Simulation summary

We ran optB86b-vdW on the (11-20) surface of θ-TaN (space group P-6m2) (8.8 Å film) and found that its DOS within ~0.2 eV of E_F is 0.510 states/eV per atom.

When tellurium replacing antimony (Te(Sb)) (site 4 of 6) in InGaAlSb3 (indium gallium aluminum antimonide) (space group Pmm2, orthorhombic) (1 in 12) is calculated with PBEsol, the unit cell dimension a is 4.460 Å, the cell length b is 4.472 Å, the lattice parameter c is 18.72 Å, the mean dopant-site bond length (CN = 4) is 2.760 Å and the relative variation of the volume per atom is 1.155 %.

When phenacite-type germanium nitride is calculated with HSE06@PBE, the calculated max. energy gap near E_F is 3.431 eV and the calculated E_LUMO − E_HOMO is 3.431 eV.

When the (100) surface plane of TiNbSi2 (titanium niobium silicide) (space group Immm, orthorhombic) (5.4 Å film) is calculated with PW91 (remark: doubtful: it includes the strain energy of another functional's geometry), the surface formation energy is 1.89 J m-2.

When ordered Ge0.25Si0.75O2 (space group P3, trigonal) is calculated with HSE06@PBE, the calculated energy band gap is 6.49 eV.

Experiment gives HgS (F-43m) a volume of 25.05 Å³/atom (diffraction). We ran Stillinger-Weber (force field) on zinc blende mercury sulfide and found that its volume per atom is 25.1 Å3/atom.

We ran AM05 on the (010) surface plane of TaNbO5 (tantalum niobium oxide) (space group Cm, monoclinic) (3.8 Å film) and found that its electron affinity (EA) is 3.79 eV.

When the B1 rubidium fluoride (001) surface (8.6 Å film) is calculated with HSE06@PBE, the electron affinity (EA) is 0.72 eV.

We ran HSE06@PBE on the fluorite-type strontium chloride (111) surface (space group Fm-3m, cubic) (8.0 Å film) and found that its electron affinity (EA) is 1.65 eV.

When ordered Si2.5Ge0.5C2 (space group Cm, monoclinic) is calculated with PET-OMAD-S (machine-learned potential) (remark: doubtful: the cell and its end members may not have kept one structure), the E_mix (ref. Si3C2 and Ge3C2, both Cm) is 35.65 meV per atom.

When the neutral oxygen self-interstitial (O(i)) in ScInSiGeO7 (space group P1, triclinic) (33-atom cell) is calculated with HSE03, the calculated max. energy gap near E_F is 4.133 eV and the calculated E_LUMO − E_HOMO is 4.133 eV.

When zinc replacing silicon (Zn(Si)) (site 1 of 2) in TiNiSi2 (titanium nickel silicide) (space group Pmm2, orthorhombic) (1 in 16) is calculated with r²SCAN, the substitution energy is -0.14 eV.

When a neutral Fe vacancy in YScFe4 (space group F-43m) (24-atom cell) is calculated with LDA, the DOS within ~0.4 eV of E_F is 1.073 states/eV per atom, the spin polarization near the Fermi level is -16.60 %, the net μ_spin per cell is 19.25 μB and the maximum site-projected spin moment is 1.583 μB.

We ran revPBE on the TiNbGe2Si2 (100) surface (space group C2, monoclinic) (4.3 Å film) and found that its DOS within ~0.2 eV of E_F is 0.485 states/eV per atom.

When the (10-10) surface plane of Hf2TiC3 (hafnium titanium carbide) (space group P-3m1, trigonal) (5.5 Å film) is calculated with PET-OMAD-S (machine-learned potential), the surface formation energy is 3.75 J m-2.

We ran r²SCAN on the neutral nitrogen self-interstitial (N(i)) in GaAl5N3As3 (space group P3m1, trigonal) (48-atom cell) and found that its maximum host-atom displacement is 0.335 Å.

When a neutral hafnium vacancy defect (Vac(Hf)) in ordered Zr0.5Hf0.5O2 (space group P-4m2, tetragonal) (24-atom cell, from the pure elements) is calculated with PBEsol, the E_f is 16.61 eV.

We ran PBE+D3(BJ) on a 2D slab of ordered NiS0.5Te0.5 (space group R3m, rhombohedral) (4 layers) and found that its DOS within ~0.2 eV of E_F is 0.585 states/eV per atom.

When the ordered Ge0.25Si0.75 (11-20) surface (space group R3m, rhombohedral) (5.8 Å film, hydrogen-capped) is calculated with PBE, the valence band maximum below the vacuum level is 4.81 eV.

We ran PBE on Br substituting for Se (6-fold site) in a sheet of Sb4SSe2Te3 (1 in 4) (remark: doubtful) and found that its net μ_spin per cell is 0.310 μB and its maximum site-projected spin moment is 0.018 μB.

When BaZrO3 (cubic perovskite, Pm-3m) is measured, the formation enthalpy is -1780 kJ/mol (powder, 298.15 K, emf third-law analysis combined with binary oxide data). When BaZrO3 (barium zirconate) (space group I4/mcm, tetragonal) is calculated with PBEsol (remark: doubtful: it includes the strain energy of another functional's geometry), the formation enthalpy is -3.42 eV/atom.

When Li3AlGa2O6 (space group C2/m) is calculated with PBE0@PBE, the calculated energy band gap is 6.70 eV.

We ran SCAN on Al4Sb2AsP (space group P-42m) and found that its calculated energy band gap is 0.94 eV.

We ran PBE on ordered Si0.5Ge0.5 (space group Pm, monoclinic) and found that its formation enthalpy is 0.03 eV/atom.

When the (010) surface of Be2CdZnTe3Se (space group Cm) (4.1 Å film) is calculated with PBEsol, the average nearest-neighbor distance is 2.334 Å, the separation of the film's two opposite outermost atomic planes is 3.080 Å and the closest atom–atom distance is 2.151 Å.

When the chalcopyrite MgSnAs2 (110) surface (8.7 Å film) is calculated with revPBE+D3(BJ), the valence band maximum below the vacuum level is 5.07 eV.

We ran HSE06@PBE on a 2D slab of InSbSeTe2 (space group R3m, rhombohedral) (2 layers) (remark: doubtful) and found that its valence band maximum below the vacuum level is 4.85 eV.

We ran PBE+D3(BJ) on ordered InTe0.25Se0.5S0.25 (space group P3m1, trigonal) and found that its unit cell dimension a is 4.073 Å and its lattice parameter c is 16.65 Å.

We ran PBEsol+D3(BJ) on the (111) surface plane of Cu (copper) (10.3 Å film) and found that its DOS within ~0.2 eV of E_F is 0.315 states/eV per atom.

Experiment gives undoped ZrO2 (tetragonal, P42/nmc) a band gap of 5.8 eV. We ran PBE on yttrium replacing zirconium (Y(Zr)) in ZrO2 (zirconia) (space group P4_2/nmc, tetragonal) (1 in 8) and found that its calculated max. energy gap near E_F is 4.045 eV and its calculated E_LUMO − E_HOMO is 0.000 eV.

When a 2D slab of TaS2 (tantalum disulfide) (space group R-3m, rhombohedral) (3 layers) is calculated with PBE+D3(BJ), the cleavage energy is 0.56 J m-2.

We ran PBEsol on a neutral copper vacancy defect (Vac(Cu)) in L11 NiCu (32-atom cell, Cu-rich) and found that its E_f is 1.49 eV.